LDA run on cubic Cs2AgInBr6 (remark: without LO-TO splitting) finished: highest phonon wavenumber at q = 0 (without LO–TO splitting) = 186 cm-1
PBE+U run on Ag2NiCr3O8 in R-3m finished: formation energy from the elements = -1.5 eV atom⁻¹
LAK run on AsI3 in R-3, -1% uniaxial strain along [1-100] finished: effective mass of electrons = 0.69 m_0
GGA-PBEsol run on HfO2 in Pca21 finished: total energy relative to the CaF₂-type structure = -48.02 meV/atom
LDA run on Ca2SnGeF8 in P4mm (remark: doubtful: it includes the strain energy of another functional's geometry) finished: formation energy from the elements = -3.3 eV atom⁻¹
HSE run on Sc2Ge2Te5 in P-3m1 finished: theoretical E_gap = 1.0 eV
GGA-PBEsol run on 15R-ZnS finished: total-energy difference E − E_P63mc = -0.14 meV/atom
GGA-PBE run on kesterite-type Cu2ZnSnSe4 finished: average volume per atom = 24 Å^3/atom [measured: Cu2ZnSnSe4 (I-42m): volume 22.93 Å³/atom (diffraction)]